MACE-MPA-0 (machine-learned potential) predicts that TiGe2SiO8 (space group Pmmn) has a V/N of 9.5 Å³/atom.
DFT-LDA gives a sheet of InGaSe2 (space group P-3m1) (3 layers) (remark: doubtful) an electron affinity χ of 5.08 eV.
DFT (PBE) predicts that BaCd2SbBi(11-20) (space group P3m1) (7.4 Å film) has an average distance from each atom to its closest neighbor of 3.021 angstrom, a separation of the film's two opposite outermost atomic planes of 5.479 angstrom and a smallest interatomic separation of 2.874 angstrom.
As measured, the (10-10) surface of ZnO (P63mc) has an electron affinity of 4.6 eV ((10-10) face). PBE+D3 predicts that ZnO(10-10) (14.2 Å film) has an electron affinity χ of 4.98 eV.
DFT (PBE) predicts that rocksalt ZrN has an electronic DOS in a window of about ±0.2 eV centered on the Fermi energy of 0.322 states/eV per atom and an average Fermi velocity of 10.45 10⁵ m/s.
MACE-MPA-0 (machine-learned potential) predicts that tin replacing gallium (site 1 of 3) in Ga3Al3P2As4 (space group P3m1) (1 in 9) has a ΔE_sub of 0.81 eV.
DFT (PBE) gives a neutral chlorine self-interstitial in AgCd2CCl (space group Pm) (30-atom cell) (remark: doubtful: the moment doesn't fit the electron count, so bands are partly filled on this k-mesh) a total spin magnetic moment of the cell of 0.771 μB and a largest single-site spin moment (m_max) of 0.079 μB.
r2SCAN meta-GGA gives Be3Ga (space group P-6m2) a V/N of 11.1 Å³/atom.
revTPSS gives NaSnBi2 (space group P4/mmm) an electronic DOS in a window of about ±0.4 eV centered on the Fermi energy of 0.480 states/eV per atom.
DFT (PBE) gives Ag3As (space group P63/mmc) an electronic DOS in a window of about ±0.4 eV centered on the Fermi energy of 0.318 states/eV per atom.
When Al0.5In0.5P (alloy, F-43m) is measured, the smallest direct gap is 2.61 eV (film, 6e+17 carriers per cm³, p-type cladding layer in laser structure, photoreflectance). PBE+D3(BJ) gives CuPt-ordered InAlP2(11-20) (space group R3m) (8.0 Å film) a calculated E_g^dir of 1.760 eV.
When bulk ZrO2 (phase not stated) is measured, the band gap is 5.8 eV. HSE06@PBE gives anatase-type ZrO2(110) (space group I41/amd) (4.2 Å film) a calculated bandgap energy of 4.72 eV.
DFT (PBEsol) gives SnSiGe2(100) (space group Pmn21) (10.3 Å film, hydrogen-capped) a surface energy referenced to the bulk and molecular H2 of 0.287 J m⁻².
DFT (PBEsol) gives the (010) surface of Pb5SSe2Te2 (space group R3m) (6.6 Å film) a calculated E_g^dir of 0.655 eV.
DFT (PBE) gives δ′-NbN(10-10) (10.3 Å film) an E_surf of 2.22 J m⁻².
DFT (PBE) gives the neutral indium vacancy in InAlPAs (space group P3m1) (36-atom cell) an average outward movement of the atoms coordinating the defect site of -0.374 angstrom and a largest displacement of a host atom of 0.505 angstrom.